Measurements on Rh2O3 (III, Pbca) find a band gap of 1.2 eV. revPBE predicts that Rh2O3 in R-3c, #167 has a computed least direct gap of 0.81 eV.
In the lab, CdCl2 (R-3m) shows a band gap of 6.4 eV (single crystal, near-normal-incidence reflectance). HSE06+D3 predicts that CdCl2 in R-3m, #166 has a computed least direct gap of 5.12 eV.
BEEF-vdW predicts that K2CuIn3Se6 in C2/c, #15 has a computed least direct gap of 0.68 eV.
In the lab, Mg2Si (Fm-3m) shows a smallest direct gap of 2.17 eV. HISS gives Mg2Si in Fm-3m (on the r2SCAN structure) a computed least direct gap of 2.90 eV.
When CaZnOS (P63mc) is measured, the band gap is 3.7 eV (experimental value quoted from Sambrook et al. 2007). PBEsol predicts that CaZnOS in P63mc, #186 has a computed least direct gap of 2.76 eV.
RPBE predicts that pyrochlore La2Hf2O7 has a computed least direct gap of 4.23 eV.
HSEsol gives SnP2S6 in R3, #146 a computed least direct gap of 2.46 eV.
Experiment gives AgSbO3 (Fd-3m) a band gap of 2.3 eV (powder, spectroscopic ellipsometry). HISS predicts that AgSbO3 in Fd-3m (on the r2SCAN structure) has a computed least direct gap of 3.14 eV.